DFT results

- CuAu-ordered InGaP2, -1% isotropic strain within the (001) plane: rSCAN volume 22.6 Å³ per atom
- rock-salt zirconium monocarbide: PET-OMat-S (machine-learned potential) volume 13.1 Å³ per atom [expt.: volume = 12.98 Å³/atom (298 K, diffraction)]
- fluorite-type strontium fluoride, +1.5% isotropic strain within the (110) plane: vdW-DF-cx volume 16.3 Å³ per atom [expt.: unstrained SrF2 (Fm-3m): volume = 15.54 Å³/atom (diffraction)]
- ZrNbC in R3m: SevenNet-l3i5 (machine-learned potential) volume 15.8 Å³ per atom
- calcite-type indium orthoborate in R-3c: LDA volume 10.1 Å³ per atom [expt.: volume = 10.36 Å³/atom (296 K, diffraction)]
- NbSiAs in P4/nmm, -2.4% biaxial strain in the (001) plane: PBEsol volume 15.3 Å³ per atom [expt.: unstrained NbSiAs (P4/nmm): volume = 16.04 Å³/atom (diffraction)]
- BaZn in Pm-3m: PBEsol volume 31.8 Å³ per atom
- YGaN2 in P3m1, -2.25% isotropic strain within the (11-20) plane: LDA volume 14.0 Å³ per atom
- rutile stannic oxide in P42/mnm, under 4 GPa pressure: rev-vdW-DF2 volume 12.4 Å³ per atom [expt.: SnO2 (P42/mnm) at ambient pressure: volume = 11.92 Å³/atom (diffraction)]
- TaMoCN in P3m1: r2SCAN volume 10.7 Å³ per atom
- TiSiC2 in P3m1: TPSS volume 11.7 Å³ per atom
- CdBi2O6 in P-31m: PBEsol volume 14.1 Å³ per atom [expt.: CdBi2O6 (P321): volume = 13.93 Å³/atom (diffraction)]
- face-centered tetragonal indium: SevenNet-0 (machine-learned potential) (remark: doubtful) volume 27.7 Å³ per atom [expt.: volume = 26.02 Å³/atom (diffraction)]
- rock-salt SrSe in Fm-3m, at 4 GPa: PET-OMat-S (machine-learned potential) volume 28.8 Å³ per atom [expt.: SrSe (Fm-3m) at ambient pressure: volume = 30.23 Å³/atom (diffraction)]
- rock-salt NaCl in Fm-3m, -0.75% biaxial strain in the (001) plane: optB88-vdW volume 21.6 Å³ per atom [expt.: unstrained NaCl (Fm-3m): volume = 22.43 Å³/atom (diffraction)]
- zinc-blende gallium(III) arsenide: Tersoff (force field) volume 22.6 Å³ per atom [expt.: volume = 22.59 Å³/atom (diffraction)]
- MgHgS2 in P-4m2, -1% isotropic strain within the (001) plane: SevenNet-l3i5 (machine-learned potential) volume 24.9 Å³ per atom
- KMgAs in P4/nmm: revTPSS volume 27.1 Å³ per atom
- BeZnS2 in P3m1, -1% uniaxial deformation along [0001]: PBEsol volume 16.6 Å³ per atom
- rutile zinc difluoride, under 8 GPa pressure: PBEsol volume 10.9 Å³ per atom [expt.: ZnF2 (P42/mnm) at ambient pressure: volume = 11.56 Å³/atom (diffraction)]
- NbMo3 in Cmmm: r2SCAN volume 16.2 Å³ per atom
- cubic gallium antimonide, +2.25% uniaxial deformation along [111]: r2SCAN volume 29.3 Å³ per atom
- NiCuAl in P3m1: LDA volume 11.6 Å³ per atom
- rock-salt lithium bromide in Fm-3m: PET-OMAD-S (machine-learned potential) volume 19.8 Å³ per atom [expt.: volume = 20.81 Å³/atom (diffraction)]